DFT-PBE run on Li₆SiMoO₈ [Pm], (001) plane strained biaxially by -1.5% finished: distance from Si to its farthest first-shell neighbor = 1.665 Å, εzz (z normal to the (001) plane) = 0.993 %
PET-OMat-S (machine-learned potential) run on NiPd [C2/m] finished: bulk modulus B = 178 GPa
DFT-r2SCAN run on TiSO₅ [Pnma] (remark: doubtful) finished: electron effective mass m* = 1.11 m0
DFT-PBE run on alpha-Li₂O finished: atomic volume = 8.3 Å3/atom [experiment: volume = 8.26 Å³/atom (diffraction)]
DFT-PBEsol run on CoNi2Si6 [Immm], +3% uniaxial strain along [100], other dimensions held (remark: doubtful) finished: E_strain = 10.05 meV per atom
rVV10 run on CoAgAl2 [P4/mmm] finished: DOS within ~0.2 eV of EF = 0.306 states/eV per atom, mean Fermi speed = 6.681 10⁵ m/s, spin polarisation near the Fermi level = 13.25 %, highest spin magnetic moment among all atomic sites = 0.577 μB
revTPSS run on NiAs-type PtBi [P63/mmc] finished: E_form = -0.23 eV atom⁻¹
DFT-PBEsol run on LiAlCl4, sheet finished: ionization energy = 7.51 eV
DFT-PBE run on ordered Sn₀.₄Si₀.₆C [R3m] finished: directional harmonic mean hole mass ⟨1/mh*⟩⁻¹ = 0.567 m0
DFT-PBE run on double perovskite Ba₂NiMoO₆ [Fm3̄m], pressure: 4.5 GPa finished: highest spin magnetic moment among all atomic sites = 1.608 μB [experiment: Ba2NiMoO6 (Fm-3m): ordered moment = 2.04 μB (for Ni, by neutron diffraction, on a powder)]
PBE+D3(BJ) run on GaAlSeS [P3m1], +2.4% biaxial strain in the (0001) plane, other dimensions held finished: E_strain = 9.637 meV per atom, mean biaxial stress (tension positive) = 2.776 GPa
DFT (LDA) run on PtO₈ICl [R3] finished: atomic volume = 13.6 Å3/atom
DFT-PBE run on PdNiSi₂ [Pmc2₁], with the lattice vectors of CoNiSi₂ finished: DOS within ~0.2 eV of EF = 0.256 states/eV per atom
PET-MAD-S 1.6 (machine-learned potential) run on Ca3GeO [Pm-3m], on the lattice of Ca3PbO (remark: without LO-TO splitting) finished: highest-frequency Γ mode without LO–TO splitting = 285 1/cm
DFT-PBE run on In₅AlP₆ [Pm], (001) plane strained biaxially by +1% finished: unit cell dimension a = 7.271 Å, cell length b = 4.200 Å, lattice parameter c = 10.13 Å, density = 4.225 g/cm³, average nearest-neighbor distance ⟨dNN⟩ = 2.521 Å, d_min(In–first shell) = 2.563 Å
DFT-PBE run on Ga2InN3 [Immm], on the lattice of Sc2InN3 finished: G_Hill = 51.04 GPa, aggregate Young's modulus Y (VRH) = 132.0 GPa, Poisson's ratio (Hill) = 0.293, longitudinal wave speed cL in a polycrystal = 5.063 km/s, vt (polycrystal) = 2.739 km/s, θD from elastic constants = 396.9 K
DFT-PBEsol run on Ga₃NPAs [P3m1], +3.6% biaxial strain in (112̄0), no Poisson relaxation finished: average nearest-neighbor distance ⟨dNN⟩ = 2.213 Å, d_min(Ga–first shell) = 1.984 Å, distance from Ga to its farthest first-shell neighbor = 2.552 Å
HSE06@PBE run on Zr₂N₂O [P1], -3% uniaxial strain parallel to [001] finished: calculated band-gap energy = 3.19 eV
AM05 run on Sr₂TiMnO₆ [P4/mmm] (remark: not the ground state; doubtful: it includes the strain energy of another functional's geometry) finished: E_form = -2.83 eV atom⁻¹
DFT-PBE run on Al₂NP [P6̄m2] finished: directional harmonic mean hole mass ⟨1/mh*⟩⁻¹ = 1.197 m0
rev-vdW-DF2 run on α-AuO₂F₆ finished: atomic volume = 13.0 Å3/atom [experiment: volume = 13.27 Å³/atom (diffraction)]
MACE-MPA-0+D3(BJ) (machine-learned potential) run on ScN [P6₃mc], with the lattice vectors of InN finished: bulk modulus B = 72 GPa [experiment: ScN (Fm-3m): bulk modulus = 221 GPa (powder, synchrotron XRD in a diamond anvil cell to 53.9 GPa)]
DFT-PBEsol run on HfWTi₂O₈ [Cmm2] finished: DOS within ~0.4 eV of EF = 0.417 states/eV per atom, spin polarisation near the Fermi level = 29.85 %, highest spin magnetic moment among all atomic sites = 0.619 μB
DFT-PBEsol run on Ca₂TiMnO₆ [Fm3̄m], with the lattice vectors of Sr₂TiMnO₆ finished: G_Hill = 97.34 GPa, aggregate Young's modulus Y (VRH) = 242.4 GPa, C11 = 297.7 GPa, C12 = 89.04 GPa, C44 = 92.94 GPa, highest spin magnetic moment among all atomic sites = 2.600 μB